Calculated properties

Crystal  Symmetry  experimental value  Functional  Energy of formation [eV/atom]
orthorhombic LiClO4  Pnma, no. 62  formation enthalpy = -381 kJ/mol (298.15 K, evaluated thermochemical table)  HSE  -0.56
monoclinic Cs2GeS3  C2/m, no. 12  -  r2SCAN+rVV10  -1.16
double perovskite Bi2NiMnO6  P2_1/c, no. 14  -  r²SCAN  -1.49
monoclinic Hf(AsO4)Cl  C2/c, no. 15  -  r²SCAN  -2.26
rocksalt YS  -  -  r2SCAN+D4  -2.30
Rb3Mo2I9  R3m  -  r2SCAN+rVV10  -0.93
orthorhombic V3Cr2OsSi2  Pmm2, no. 25  -  r²SCAN  -0.45
orthorhombic Hf3GeO8  Pca2_1, no. 29  -  HSE  -3.11